Simulation summary

Crystal	Symmetry	Case	experiment	Functional	Remark	Result
PbRuO2S	P4/mmm	-	-	DFT-PBE	-	density of states within about 0.2 eV of the Fermi level 0.707 states/eV per atom; spin polarisation near the Fermi level 9.66 %
AuGaBr4	C2/m	at a pressure of 3 GPa	-	PBE+D3(BJ)	doubtful	calculated band gap 1.34 eV
LiAgCl2	R-3m	ε_[0001] = -2%, uniaxial	-	r2SCAN+rVV10	-	volume 18.7 Å³ per atom
chlorargyrite (AgCl)	-	ε = +1.6% along [001], all other strain components zero	unstrained AgCl (Fm-3m): smallest direct gap = 5.15 eV (single crystal, direct transition at zone centre)	GLLB-SC	-	calculated smallest direct gap 4.061 eV
β-Zr2N2S	-	ε_[1-100] = +1.5%, uniaxial	Zr2N2S (P63/mmc): optical gap = 2.9 eV (film, nanostructure, 99 nm, ellipsometry)	HSE06@PBE	-	calculated band gap 1.65 eV
Ca2YFe3O8	P4/mmm	-	-	DFT-r2SCAN	-	largest spin moment on one atom 3.930 μB
LiBPbO4	I-4	-	-	DFT-r2SCAN	-	static dielectric constant 10.5
Y2GeSiO7	Cm	-	-	DFT-r2SCAN	without LO-TO splitting	highest zone-center phonon frequency 1032 cm⁻¹
PbGeS2Se2	-	2D form, biaxially strained in plane by +1.6%	-	DFT (LDA)	-	work function 6.24 eV
2H-SiC	P6_3mc	-	band gap = 3.3 eV (2H, indirect)	DFT-PBEsol	-	calculated band gap 2.15 eV
2H-CuInO2	P6_3/mmc	-	CuInO2 (R-3m): volume = 13.60 Å³/atom (diffraction)	SevenNet-l3i5+D3(BJ) (machine-learned potential)	-	volume 13.8 Å³ per atom
PbRu2SnO6	P4/mmm	-	-	DFT-r2SCAN	-	density of states within about 0.2 eV of the Fermi level 0.935 states/eV per atom
TaMoS3Se	P-3m1	-	-	PBE+D3(BJ)	-	volume 18.6 Å³ per atom
LiCH3S3	Pna2_1	-	-	r2SCAN+D3(BJ)	doubtful	mean electron effective mass 6.13 electron masses
SnGeSi2O8	Imm2	ε_[010] = +0.5%, uniaxial	-	DFT-r2SCAN	-	lattice constant a 6.149 Å; lattice constant b 6.339 Å; lattice constant c 5.732 Å; density 5.581 g/cm³; mean distance to the nearest neighbour 1.802 Å; shortest distance from Ge to its first shell of neighbours 1.876 Å
TaWMoP3	Amm2	-	-	PET-OMat-S (machine-learned potential)	-	bulk modulus 209 GPa
hcp Co	-	-	ordered moment = 1.71 μB (powder, for Co)	WC	-	density of states within about 0.2 eV of the Fermi level 0.838 states/eV per atom; mean Fermi velocity 3.779 10⁵ m/s; spin polarisation near the Fermi level -59.29 %; largest spin moment on one atom 1.620 μB
BiSbSTe2	Pm	-	-	DFT-PBEsol	-	volume 30.5 Å³ per atom
Cs2Tl2I3Cl3	R3m	biaxially strained by -1% in the (0001) plane	-	HSE06@PBE	-	calculated smallest direct gap 1.569 eV
CsP4F13	I-4	-	-	DFT-r2SCAN	-	calculated smallest direct gap 5.133 eV
InAlN2	P3m1	+1% biaxial strain in the (0001) plane	-	AM05	-	hole mass (harmonic mean over directions) 0.395 m_e
MgPtAgGa	F-43m	at 4 GPa	-	DFT-PBEsol	-	density of states within about 0.2 eV of the Fermi level 0.303 states/eV per atom; mean Fermi velocity 10.65 10⁵ m/s
Na3H6TaO7	R3	biaxially strained by +0.8% in the (0001) plane	-	DFT-PBEsol	doubtful	hole mass (harmonic mean over directions) 4.856 m_e
WMo2N3	P-6m2	-	-	MACE-MPA-0 (machine-learned potential)	-	elastic constant C44 205.0 GPa; Poisson's ratio (Hill average) 0.288; longitudinal speed of sound in a polycrystal 7.903 km/s; transverse speed of sound in a polycrystal 4.311 km/s; elastic Debye temperature 665.6 K
Hf2GeSiO8	Cmmm	-	-	DFT-PBEsol	-	formation energy -2.86 eV per atom
AuTe2I	Pmma	-	volume = 30.24 Å³/atom (diffraction)	SCAN	-	volume 31.2 Å³ per atom
H2CdO2	P-3m1	biaxially strained by +1% in the (0001) plane	-	PBE+D3(BJ)	-	energy relative to the unstrained cell 0.801 meV/atom; mean in-plane stress, positive in tension 1.413 GPa
In2GaAlP4	R3m	-	-	DFT-PBEsol	without LO-TO splitting	highest zone-center phonon frequency 431 cm⁻¹
YInV2O8	I-4	-	-	DFT-PBEsol	-	formation energy -2.58 eV per atom
Al2AsSb	P3m1	+1% biaxial strain in the (0001) plane	-	DFT-PBEsol	-	lattice constant a 4.218 Å; lattice constant c 6.855 Å; density 3.940 g/cm³; mean distance to the nearest neighbour 2.530 Å; shortest distance from Sb to its first shell of neighbours 2.626 Å; longest distance from Sb to its first shell of neighbours 2.672 Å
Sn3GeO8	P2	ε_[010] = +1%, uniaxial	-	DFT-PBEsol	-	calculated smallest direct gap 1.242 eV
H2CoO2	Cm	-	-	DFT-PBEsol	-	mean distance from the Co site to its 6 nearest neighbours 2.089 Å